NiAu3In2 in #164 by HISS -> average DOS within approximately ±0.2 eV of the Fermi level 0.236 states/eV per atom
LiSb3O4Cl2 in #38, +1% biaxial strain in the (100) plane by HSE06 -> computed minimum direct energy gap 3.461 eV, energy relative to the unstrained structure 1.296 meV/atom, mean biaxial stress (tension positive) 1.219 GPa
Ca2Ag in #140 by r2SCAN+rVV10 -> volume 30.5 Å³/atom
Zr2TaSiC4 in #156, +3% biaxial strain in the (11-20) plane, other dimensions held by AM05 -> average DOS within approximately ±0.2 eV of the Fermi level 0.424 states/eV per atom
AlP in #136 by GFN1-xTB (tight binding) -> volume 22.5 Å³/atom
orthorhombic Cd2SnO4 by r²SCAN -> volume 12.7 Å³/atom [experiment: volume = 12.51 Å³/atom (diffraction)]
HfTaNbC3 in #44, -1.5% uniaxial strain along [100] by r²SCAN -> lowest Γ-point phonon frequency excluding acoustic modes (imaginary reported as negative) 133.4 cm^-1
Cd3Mn3S2Se4 in P-3m1 by PET-OMat-S (machine-learned potential) (remark: not the ground state) -> lowest Γ-point phonon frequency excluding acoustic modes (imaginary reported as negative) 35.90 cm^-1
HfN2O6F2 in P-3m1 by SevenNet-l3i5+D3(BJ) (machine-learned potential) (remark: doubtful: it relaxed to a cell whose proportions differ from the given one's by over 8%; without LO-TO splitting) -> highest Γ-point phonon frequency 1159 cm^-1
B2 ZnMn in #221 by SCAN+rVV10 -> volume 14.0 Å³/atom [experiment: volume = 14.47 Å³/atom (diffraction)]
OsSb4 in #20 by PBEsol -> computed minimum direct energy gap 0.489 eV
BaBi2S2O4 in C2 by HSE06 -> formation energy per atom -0.98 eV per atom
Cu7Te in #225 by PBEsol -> mass per unit volume 9.224 g/cc, average nearest-neighbor distance ⟨d_NN⟩ 2.631 Å, unit cell dimension a 7.442 Å, ⟨d_NN⟩ (Cu site, 12-fold coordination) 2.631 Å
Mg5ZnO6 in #187, +2% biaxial strain in the (11-20) plane by r²SCAN -> average lattice thermal conductivity at room temperature 26.00 W m-1 K-1, phonon thermal conductivity perpendicular to the c-axis at room temperature 26.14 W m-1 K-1, lattice thermal conductivity κ_L along c at room temperature 25.72 W m-1 K-1, average κ_L at room temperature (isotopically pure) 27.02 W m-1 K-1
SrZn2Cl4F2 in #12 by r²SCAN -> ε(0) 7.8
ZrIr2In in #225 by LDA -> volume 16.7 Å³/atom